Calculated properties

monoclinic BaBiO3 (space group C2/m); DFT (LDA) (remark: doubtful: it includes the strain energy of another functional's geometry); heat of formation: -2.20 eV per atom
Pb3STe2 (space group No. 139), ordered I4/mmm structure; DFT-PBEsol; calculated bandgap: 0.16 eV
MgHfP2 (space group R-3m); PET-OMAD-S (machine-learned potential); volume per atom: 18.3 Å³/atom
Heusler TiRu2Al (space group No. 225); DFT-PBEsol; density of states N(E) averaged over approximately EF ± 0.2 eV: 0.879 states/eV per atom; ⟨vF⟩: 3.428 10⁵ m/s; shear modulus (VRH average): 100.5 GPa; Young's modulus (Voigt–Reuss–Hill average): 263.0 GPa; elastic constant C11: 359.6 GPa; elastic constant C12: 163.0 GPa
MnCoPtNi (space group No. 47); DFT-PBE; net magnetic moment μ: 1.10 Bohr magnetons per atom
ordered Ge0.75Si0.25O2 (space group No. 148); DFT-PBEsol; volume per atom: 8.4 Å³/atom
Si2CGe (space group No. 122); DFT (LDA); calculated bandgap: 0.47 eV
AlCu (space group No. 166), (10-10)-plane biaxial strain: +0.5%; CHGNet 0.3.0 (machine-learned potential); strain energy per atom: 0.346 meV per atom; ⟨σ∥⟩ (tension positive): 0.743 GPa
Al3GaAs4 (space group P-43m), -1.5% biaxial strain in the (111) plane; DFT-PBEsol (remark: doubtful); ε(0): 12.3
zabuyelite (Li2CO3) (space group C2/c); PBE+D4; volume per atom: 10.0 Å³/atom [experiment: volume 9.74 Å³/atom (diffraction)]
LuYSi2O7 (space group No. 15); SevenNet-l3i5 (machine-learned potential); lowest optical phonon frequency at Γ (imaginary shown as negative): 60.59 1/cm
GaAl2P3 (space group No. 156); GW (G0W0 from PBE); calculated minimum direct band gap: 2.894 eV
TiTaCoAl3 (space group Amm2); rSCAN; density of states N(E) averaged over approximately EF ± 0.2 eV: 0.402 states/eV per atom
ordered HgS0.5Te0.5 (space group No. 156); SevenNet-0 (machine-learned potential); shear modulus (VRH average): 5.67 GPa; Young's modulus (Voigt–Reuss–Hill average): 16.18 GPa; elastic constant C11: 43.44 GPa; elastic constant C12: 33.27 GPa; elastic constant C13: 30.06 GPa; elastic constant C33: 56.79 GPa
CuBiBr2I2 (space group No. 10), at 1.5 gigapascals; DFT-HSE06; calculated bandgap: 1.38 eV
α-Si3N4 (space group No. 159), uniaxial [0001] strain of -1%; GFN1-xTB (tight binding); me*: 0.85 m_0 [experiment: Si3N4 (amorphous): electron mass 0.5 m_e (film, approximate value)]
MgPbSSe (space group No. 160), (11-20)-plane biaxial strain: -2.4%; DFT (LDA); volume per atom: 22.1 Å³/atom
Ir3Pd (space group Pm-3m); DFT-PBEsol; elastic constant C44: 190.7 GPa; Poisson's ratio (Hill): 0.295; polycrystalline P-wave velocity: 5.246 km s⁻¹; aggregate shear-wave velocity VS: 2.831 km s⁻¹; Debye temperature ΘD from the average sound velocity: 388.9 K
TeSe (space group P4/mmm), -1.5% uniaxial strain along [110]; DFT-PBEsol; length of lattice vector a: 4.184 Å; c-axis lattice parameter: 2.987 Å; theoretical density: 6.563 g/cm3; average nearest-neighbor distance ⟨dNN⟩: 2.920 Å; shortest center-to-vertex distance in the Te coordination polyhedron: 2.920 Å; largest Te–ligand distance in the first coordination shell: 2.997 Å
MnCoNi (space group No. 156), +3% (0001) biaxial strain, out-of-plane dimension fixed; DFT-PBEsol (remark: doubtful); strain energy per atom: 32.97 meV per atom
half-Heusler HfNiSn, uniaxially strained by -4.5% along [111], zero transverse strain; DFT-PBE; average nearest-neighbor distance ⟨dNN⟩: 2.546 Å; shortest center-to-vertex distance in the Ni coordination polyhedron: 2.541 Å; largest Ni–ligand distance in the first coordination shell: 2.631 Å
Ca2CdCuS4 (space group No. 123); DFT-PBE; volume per atom: 21.0 Å³/atom
ZnSnSeTe (space group No. 187); DFT (LDA); volume per atom: 30.8 Å³/atom
W3Mn3C (space group Fd-3m); DFT-PBE; volume per atom: 12.3 Å³/atom